Simulation summary

compound & symmetry & case & theory & result & experiment \\
\hline
rammelsbergite (NiAs2) & Pnnm & +1.5% biaxial strain in the (001) plane & PET-OMat-S (machine-learned potential) & cell volume per atom 16.7 Å^3/atom & unstrained NiAs2 (Pnnm): volume = 16.29 Å³/atom (diffraction) \\
Cs$_{2}$Rb$_{2}$HgSb$_{2}$ & R$\bar{3}$m & - & DD-RSH-CAM & computed direct gap E$_{g}$,dir 1.925 eV & - \\
ErTaO$_{4}$ & P2/c & - & PET-OMat-S (machine-learned potential) & cell volume per atom 12.4 Å^3/atom & volume = 12.17 Å³/atom (diffraction) \\
PbMn$_{2}$Cl$_{6}$ & P$\bar{3}$1m & +1% uniaxial strain along [0001] & LDA & maximum site-projected spin moment 4.255 Bohr magnetons; MCA energy (positive for easy-axis anisotropy) -0.050 meV atom⁻¹; MAE density (easy axis if positive) -0.326 MJ/m³; orbital magnetic moment μ$_{L}$ of the most magnetic species 0.009 Bohr magnetons & - \\